First-principles data

CaAl2S4 (space group I-4) / r²SCAN / formation energy: -1.60 eV/atom
ThRhSn (space group P-62m) / r²SCAN / ρ_calc: 11.13 g/cm3 / E_compound − E_competing phases: -113 meV atom⁻¹ / atomization energy per atom: 5.86 eV/atom / electronic density of states at the Fermi level N(EF): 0.22 per eV per atom
double perovskite Sr2MgWO6 (space group I4/m), start: r²SCAN / G0W0 from r2SCAN / smallest direct quasiparticle gap from G0W0 on top of r2SCAN: 5.05 eV / ΔEg (direct minus fundamental, G0W0 from r²SCAN): 0.02 eV [measured: band gap = 3.6 eV (powder, diffuse reflectance)]
Li3BN2 (space group C2/m) / LDA (remark: without LO-TO splitting) / highest optical phonon frequency at Γ: 1733 cm-1
Li3H(OH)2 (space group P21/m) / HSE / computed Eg^dir: 5.22 eV
LiBiSe2 (space group Fd-3m) / HSE / computed Eg^dir: 2.25 eV
Ca5SnSb2 (space group I4/mcm) / r2SCAN+rVV10 / computed band gap Eg: 0.00 eV
CsTlI2F4 (space group R-3m) / r²SCAN (remark: without LO-TO splitting) / highest optical phonon frequency at Γ: 454 cm-1
PdPtSe4 (space group C2/m) / r2SCAN+rVV10 / spin polarization of the current (negative for minority spin): 0.0 % / vF: 4.65 10⁵ m/s / ωp,min over all directions: 2.73 eV / resistivity–MFP product: 27.1 10⁻¹⁶ Ω m² / resistivity–mean free path product along the most favorable axis: 24.1 10⁻¹⁶ Ω m² / resistivity–mean free path product along the least favorable axis: 30.8 10⁻¹⁶ Ω m²
TeO2Cl2 (space group Cmce) / r2SCAN+D4 / net magnetization: 0.00 μB/atom
HfVInC (space group P-6m2) / r²SCAN / ρ_calc: 9.52 g/cm3 / E_compound − E_competing phases: 76 meV atom⁻¹ / atomization energy per atom: 5.82 eV/atom / electronic density of states at the Fermi level N(EF): 0.33 per eV per atom
Li2CeF6 (space group P-31m) / r2SCAN+rVV10 / volume: 11.7 Å3/atom
Nb2Be (space group I4/mcm) / r²SCAN / ρ_calc: 7.27 g/cm3 / E_compound − E_competing phases: 13 meV atom⁻¹ / atomization energy per atom: 5.67 eV/atom / electronic density of states at the Fermi level N(EF): 0.73 per eV per atom
Li2SiN2 (space group I-42d) / the Bethe-Salpeter equation (on r2SCAN's bands) / Bethe-Salpeter binding energy Eb of the first singlet exciton: 0.573 eV / energy separation from S1 to the first bright excitonic state: 0.000 meV / total oscillator strength per unit volume of the lowest-energy bright exciton: 4.80 per nm³ / polarization-maximized oscillator strength of the lowest bright excitonic transition: 14.4 per nm³ / E(S1) − E(T1): 117.4 meV
Th4Si3Te2 (space group P-6m2) / r²SCAN (remark: the magnetic order is undecided) / net magnetization: 0.07 μB/atom
PdSnS (space group Pmn21) / r2SCAN+rVV10 / ρ_calc: 7.16 g/cm3 / atomization energy per atom: 4.21 eV/atom / electronic density of states at the Fermi level N(EF): 0.102 per eV per atom
Cs2SiCl4 (space group Cm) / r²SCAN / ρ_calc: 2.91 g/cm3 / E_compound − E_competing phases: 149 meV atom⁻¹ / atomization energy per atom: 3.26 eV/atom
LiTlCdS2 (space group R3m) / r²SCAN / computed Eg^dir: 1.33 eV
Ba4Sb2O (space group I4mm) / HSE / computed band gap Eg: 1.17 eV
perovskite LaYO3 / r²SCAN / volume: 15.3 Å3/atom
HoNiSi3 (space group Cmmm) / r²SCAN / volume: 16.1 Å3/atom
Bi2OS2 (space group C2/m) / r2SCAN+D4 / volume: 24.1 Å3/atom
BaPb2As2 (space group R-3m) / r2SCAN+rVV10 / volume: 31.6 Å3/atom
CsTlBi2S4 (space group Pm) / HSE / computed Eg^dir: 1.71 eV / computed band gap with SOC: 1.11 eV
Li2V8Au3H7 (space group I-4m2) / r²SCAN / frequency of the highest optical mode at q = 0 neglecting LO–TO splitting: 1603 cm-1 / lowest optical phonon frequency: 22 cm-1 / in-phase vibration frequency of H and its periodic replicas: 1428 cm-1
Ra2SrBr6 (space group Immm) / r2SCAN+rVV10 / volume: 37.8 Å3/atom
MgNiB (space group Pnma) / r²SCAN / solar-weighted absorptance of a planar surface: 36 % / plasmonic quality factor −ε1/ε2 at 250 nm: 0.32 / spectral reflectance at 250 nm: 46 % / T_vis (daylight, 10 nm thick film): 27 % / reflectance contrast between polarisations at 250 nm: 20 points / ratio of the second-largest to the largest principal plasma energy: 0.63
Al2UO6 (space group P42/mnm) / r²SCAN / electronic dielectric permittivity εel (r2SCAN meta-GGA): 4.58
ZnAl2Te (space group P4/mmm) / r2SCAN+rVV10 / volume: 21.1 Å3/atom
TaO2(OCN) (space group Pc) / rVV10 / net magnetization: 0.00 μB/atom
PrPt4B (space group P6/mmm) / r2SCAN+rVV10 (remark: 4f moments left out) / net magnetization: 0.00 μB/atom
DyOF (space group R-3m) / r²SCAN / ρ_calc: 8.37 g/cm3 / E_compound − E_competing phases: -33 meV atom⁻¹ [measured: DyOF (phase not stated): density = 8.18 g/cm³]